DFT (PBEsol) gives Ba2PtNiS6 (Fm-3m, #225) a density of electronic states g(E) within roughly 0.2 eV on either side of the Fermi level of 1.099 states/eV per atom.

r2SCAN meta-GGA predicts that ZnSn2O5 (C2/c) (on the lattice of ZnGe2O5) has an orientationally averaged effective hole mass (harmonic average) of 1.273 m₀.

r2SCAN+D3(BJ) gives C20H17ClN2O4 (P1, #1) (pressure: 4.5 GPa) an orientationally averaged effective hole mass (harmonic average) of 2.296 m₀.

SOGGA gives Cu2Co2TeO6 (C2/m) a net magnetization of 0.5 μB per atom.

SCAN gives C18H10Br2N2 (P21/c, #14) an orientationally averaged effective hole mass (harmonic average) of 2.887 m₀.

r2SCAN meta-GGA predicts that Ir3AgCu4 (Cm) (+1% biaxial strain in the (001) plane) has a volume of 14 Å3/atom.

DFT (PBEsol) gives hawleyite (cadmium(II) sulfide) ([110] axis strained uniaxially by +3%) a volume of 25 Å3/atom. Experiment gives unstrained CdS (F-43m) a volume of 24.81 Å³/atom (diffraction).

HSE06 hybrid DFT predicts that L12 Ni3Fe (Pm-3m) (+3% biaxial strain in the (111) plane) has a net magnetization of 1.5 μB per atom. When unstrained Fe0.25Ni0.75 (Pm-3m) is measured, the saturation moment per atom is 1.22 μB (single crystal, 300 K, atomically ordered, volume magnetization).

DFT (PBEsol) gives Ta3Ir4Al (P4/mmm, #123) a density of electronic states g(E) within roughly 0.2 eV on either side of the Fermi level of 0.593 states/eV per atom.

r2SCAN meta-GGA predicts that WCo2Ni (P4/mmm, #123) ([001] axis strained uniaxially by +1.2%) has a Fermi velocity averaged over the Fermi surface of 2.501 10⁵ m/s, an energy relative to the unstrained structure of 1.352 meV atom⁻¹ and a uniaxial stress (tension positive) of 3.210 GPa.

HSE06 hybrid DFT predicts that LaCr2AlO6 (R3, #146) (remark: not the ground state) has a stiffness matrix element C44 of 96.77 GPa, a maximum local spin moment of 2.591 μ_B, a ν (Hill average) of 0.284, a longitudinal sound velocity vl (polycrystalline) of 7.660 km/s, a speed of sound (shear waves, polycrystal) of 4.210 km/s and an elastic Debye temperature θD of 633.9 K.

RPA@r2SCAN predicts that LiNbRuGe (F-43m, #216) (remark: doubtful: it includes the strain energy of another functional's geometry) has an enthalpy of formation of -0.5 eV/atom.

B1WC gives Cs3NaTe4 (Immm, #71) ([001] axis strained uniaxially by -0.8%) a computed bandgap energy of 1.2 eV.

DFT (PBEsol) predicts that Y3Mn4Ge4 (Immm, #71) has a net magnetization of 0.9 μB per atom.

r2SCAN meta-GGA predicts that LaPt4CuGa2 (C2/m, #12) has a density of electronic states g(E) within roughly 0.2 eV on either side of the Fermi level of 0.391 states/eV per atom.

DFT-LDA predicts that In2AgAu3Sn3 (P3m1, #156) (remark: doubtful) has a density of electronic states g(E) within roughly 0.2 eV on either side of the Fermi level of 0.308 states/eV per atom.